r2SCAN gives N3 Nb1 Ta1 Zr1 (C2/c, No. 15) a density of states within about 0.4 eV of the Fermi energy of 0.326 states/eV per atom.
PBE gives NbWMo2 (P2/m) (+2% biaxial strain in the (001) plane) a longest Nb–neighbour distance in the first coordination sphere of 2.827 Å and an out-of-plane strain normal to (001) of -1.791 %.
HSE06@PBE predicts that silver indium disulfide (AgInS₂) (R3m, No. 160) has a calculated minimum direct band gap of 1.666 eV. Experiment gives AgInS2 (chalcopyrite, I-42d) a band gap of 1.9 eV (298 K, low-temperature form).
r2SCAN predicts that Heusler VFe₂Al (-1.5% [001] uniaxial strain) has a strain-induced change in total energy of 3.318 meV per atom and a uniaxial tensile stress (negative in compression) of -6.334 GPa.
PBEsol predicts that Al1 Bi1 Fe2 O6 (R3, No. 146) (with the lattice vectors of TiBiFe₂O₆) has a net magnetic moment μ of 1.00 Bohr magnetons per atom.
PBEsol gives Co2 In1 Sb1 (P2₁, No. 4) a mean atomic volume of 15.1 A^3/atom.
SCAN predicts that InGaN2 (P3m1) has a mean atomic volume of 13.5 A^3/atom.
PBEsol predicts that ordered W₀.₅Mo₀.₅Zn₆ (R3̄m, No. 166) (-3% equibiaxial strain in (0001)) has a maximum site-projected spin moment of 0.000 μ_B.
r2SCAN gives Sr2PtO2S2 (Imm2) (remark: doubtful: it includes the strain energy of another functional's geometry) an E_f of -1.62 eV atom⁻¹.
PBE gives Cd2 F6 Pb1 (I4/mmm, No. 139) an orientationally averaged effective hole mass (harmonic average) of 3.785 m_0.
PET-OMat-S (machine-learned potential) gives LaAs (Fm-3m) (on the lattice of LaSb) a bulk modulus of 29 GPa.
PET-OMAD-S (machine-learned potential) predicts that zinc-blende Si₀.₅Ge₀.₅ has a Hill-averaged shear modulus GH of 46.46 GPa, a Young's modulus (Voigt–Reuss–Hill average) of 116.0 GPa and an energy relative to the Cm phase of 1.42 meV per atom.
PBEsol gives B2 YRh (Pm3̄m, No. 221) a crystallographic density Dx of 8.200 g cm⁻³, a mean nearest-neighbour (NN) spacing of 2.933 Å, a unit cell dimension a of 3.387 Å and an average of the 8 shortest interatomic distances from the Rh site of 2.933 Å. In experiments on it, a = 3.407 Å (diffraction).
WC predicts that In1 Mg1 (Pm3̄m, No. 221) (remark: without LO-TO splitting) has a highest optical phonon frequency at Γ of 173 cm^-1.
LDA gives ordered Sn₀.₂₅Ge₀.₇₅ (P4̄m2, No. 115) (chemically ordered, Pmm2) (remark: doubtful: it includes the strain energy of another functional's geometry) an energy difference ΔE with respect to the P4̄m2 ordered configuration of -0.066 meV per atom.
PBEsol gives a sheet of Hf2Zr2Se4Te3S (+2% uniaxial strain along a shortest lattice vector, other dimensions held) a strain-induced change in total energy of 2.936 meV per atom and a σ2D (uniaxial, tensile positive) of 1.164 N/m.